DFT results

When CoNi2Ir3 (C2/m, no. 12) is calculated with r²SCAN, the enthalpy of formation is 0.02 eV atom⁻¹.
We ran r2SCAN+rVV10 on KTaSBr4 (C2) and found that its convex hull distance ΔE_hull is 24 meV atom⁻¹, its cohesive energy is 3.92 eV atom⁻¹, its theoretical density is 4.56 g/cm3 and its DFT+SOC formation energy is -1.307 eV atom⁻¹.
When SnGe4Te4Se (R3m) is calculated with r2SCAN+rVV10, the shear elastic modulus is 26.6 GPa, the Young's modulus of elasticity is 64.6 GPa, the Poisson coefficient is 0.21, the theoretical density is 6.09 g/cm3, the bulk modulus is 34.7 GPa and the A^U is 2.7.
Experimentally, Na4GeSe4·14H2O (C2) has a volume of 10.98 Å³/atom (diffraction). When Na4GeSe4·14H2O (C2) is calculated with r2SCAN+rVV10, the volume is 10.4 Å3/atom.
When LaAg2F6 (C2/m, no. 12) is calculated with r²SCAN, the Ag 4d electron count per atom (filled states) is 9.6, the centroid of the occupied Ag 4d PDOS (E_F = 0) is -2.31 eV, the La 5d electron count per atom (filled states) is 0.8, the centroid of the occupied La 5d PDOS (E_F = 0) is -4.23 eV, the La 4f electron count per atom (filled states) is 0.2 and the centroid of the occupied La 4f PDOS (E_F = 0) is -3.50 eV.
When Ca2LaS3 (P-3m1, no. 164) is calculated with r²SCAN, the enthalpy of formation is -2.41 eV atom⁻¹.
We ran r²SCAN on Au2Ge3 (P63/mmc, no. 194) and found that its calculated fundamental gap including spin–orbit effects is 0.00 eV.
We ran r²SCAN on BaAuAl6 (P4/mmm, no. 123) and found that its ε_2^inter(3 eV) is 22 and its ε_2^inter(5 eV) is 4.4.
Experiment gives Cd2Nb2O7 (Fd-3m) a density of 6.28 g/cm³ (cubic, 298 K). We ran r²SCAN on Cd2Nb2O7 (Fd-3m) and found that its shear elastic modulus is 86.4 GPa, its Young's modulus of elasticity is 221 GPa, its Poisson coefficient is 0.28, its theoretical density is 6.19 g/cm3, its bulk modulus is 165 GPa and its A^U is 0.02.
When Y2MgHfN (P4/mmm, no. 123) is calculated with r²SCAN, the calculated bandgap is 0.00 eV.
When CoZr6Cl15 (Im-3m) is calculated with r²SCAN, the energy offset between the first and second valence bands is 0.00 eV.
We ran r2SCAN+U on SrMnF4 (I41/a) and found that its absolute value of the nuclear quadrupole coupling constant of manganese is 13.3 MHz, its highest NQR transition frequency for Mn is 3.99 MHz, its V_zz at the F nucleus is 3.89 ×10²¹ V/m² and its EFG asymmetry parameter η at the F site is 0.05.
We ran r²SCAN on ZrPd6Pt5 (Immm, no. 71) and found that its average partial charge on zirconium by Bader partitioning is 1.88 e, its average partial charge on palladium by Bader partitioning is -0.06 e and its average partial charge on platinum by Bader partitioning is -0.30 e.
We ran r²SCAN on Hf3Zr3AlSb2 (P-62m, no. 189) and found that its average partial charge on hafnium by Bader partitioning is 0.73 e, its average partial charge on zirconium by Bader partitioning is 1.05 e, its average partial charge on aluminum by Bader partitioning is -1.61 e and its average partial charge on antimony by Bader partitioning is -1.86 e.
We ran HSE on Rb3N2F9 (P321, no. 150) and found that its calculated bandgap is 6.02 eV.
We ran r2SCAN+rVV10 on VTeSe4 (C2/m, no. 12) and found that its magnetization is 0.087 T and its Fermi-level spin polarization is 37 %.
When NaMnIBr2 (P21/m, no. 11) is calculated with r2SCAN+U+rVV10, the shortest Mn–Br bond length is 2.61 Å, the shortest Na–Br bond length is 2.83 Å and the shortest Mn–I bond length is 2.97 Å.
In experiments on In2O3 (Ia-3), the electron mass is 0.3 m_e (density-of-states). In experiments on In2O3 (cubic, Ia-3), the electron mass is 0.3 m_e. When In2O3 (R-3) is calculated with r²SCAN, the effective mass of electrons in the (001) plane is 0.21 m0 and the m_e*[001] is 0.24 m0.
We ran r²SCAN on BaAu(HF2)F4 (P-1, no. 2) and found that its shortest H–F bond length is 1.14 Å, its shortest Au–F bond length is 1.93 Å and its shortest Ba–F bond length is 2.69 Å.
We ran r²SCAN on K5Mo4O14F (C2/c, no. 15) and found that its V_zz at the F nucleus is -6.69 ×10²¹ V/m² and its EFG asymmetry parameter η at the F site is 0.35.
We ran r2SCAN+rVV10 on Sb2XeF12 (P21, no. 4) and found that its F 2p electron count per atom (filled states) is 5.5 and its band center ε_2p − E_VBM of occupied F states is -2.26 eV.
When CaVSi2O7 (C2, no. 5) is calculated with r2SCAN+U, the DOS effective mass m_d* of the conduction band is 4.3 m0, the effective density of states for electrons at T = 300 K is 2.2e+20 cm⁻³, the energy of the next same-spin conduction band above the lowest conduction band is 0.04 eV, the exchange splitting between the conduction band minima of the two spin channels is 0.83 eV, the m_h is 9.3 m0 and the effective hole mass for density of states calculations is 6.4 m0.
When CuGaCOCl4 (P-1, no. 2) is calculated with r2SCAN+rVV10, the average partial charge on copper by Bader partitioning is 0.74 e, the average partial charge on gallium by Bader partitioning is 1.65 e, the average partial charge on carbon by Bader partitioning is 1.09 e, the average partial charge on oxygen by Bader partitioning is -1.17 e and the average partial charge on chlorine by Bader partitioning is -0.58 e.
Experiment gives NaLiB2N2H10 (P-1) a volume of 9.06 Å³/atom (296 K, diffraction). When NaLiB2N2H10 (P-1, no. 2) is calculated with r2SCAN+rVV10, the volume is 8.3 Å3/atom.
When SrIn3Al (I4mm, no. 107) is calculated with r²SCAN, the average partial charge on strontium by Bader partitioning is 1.41 e, the average partial charge on indium by Bader partitioning is -0.62 e and the average partial charge on aluminum by Bader partitioning is 0.44 e.
When Tm3InS6 (Pnnm, no. 58) is calculated with r²SCAN, the shortest In–S bond length is 2.45 Å and the shortest Tm–S bond length is 2.68 Å.
When Sc2PtGe (P21/m) is calculated with r²SCAN, the elastic constant C46 is 3.7 GPa.
We ran r²SCAN on LaAu4Sn12 (Im-3) and found that its DOS at the Fermi level (SOC included) is 0.32 per eV per atom.
When Zr4Ti3Co2 (C2/m) is calculated with r²SCAN, the ε_2^inter(3 eV) is 19 and the ε_2^inter(5 eV) is 8.1.
We ran HSE on CaYbH2Cl2 (P4mm, no. 99) and found that its calculated bandgap is 2.63 eV.
We ran r²SCAN on Y2Ir3GaSi4 (P-4m2, no. 115) and found that its R(450 nm) is 40 %, its R(550 nm) is 45 %, its R(633 nm) is 54 % and its R(650 nm) is 55 %.
When Sr13Al14 (C2/m, no. 12) is calculated with r²SCAN, the ρλ along the worst axis is 89.8 ×10⁻¹⁶ Ω m² and the current spin polarisation P is -3 %.